1. CoPt3 (P4/nmm), on the lattice of CoMn3: BEEF-vdW (remark: doubtful) largest local magnetic moment (spin contribution) 1.018 μ_B [lab value: unstrained CoPt3 (Pm-3m): ordered moment = 1.64 μB (for Co, polarized neutron diffraction)]
2. V₂ReS₄Se₂ (P3m1): HISS largest local magnetic moment (spin contribution) 1.331 μ_B
3. CsTiSe₂ (C2/c), -1% biaxial strain in the (100) plane: r2SCAN largest local magnetic moment (spin contribution) 0.877 μ_B, strain energy 1.005 meV per atom, average in-plane normal stress (+ tensile, − compressive) -0.374 GPa
4. MnS (P42/mnm): HSE06 largest local magnetic moment (spin contribution) 4.271 μ_B [lab value: MnS (α, Fm-3m): ordered moment = 5 μB (for Mn, 4.2 K)]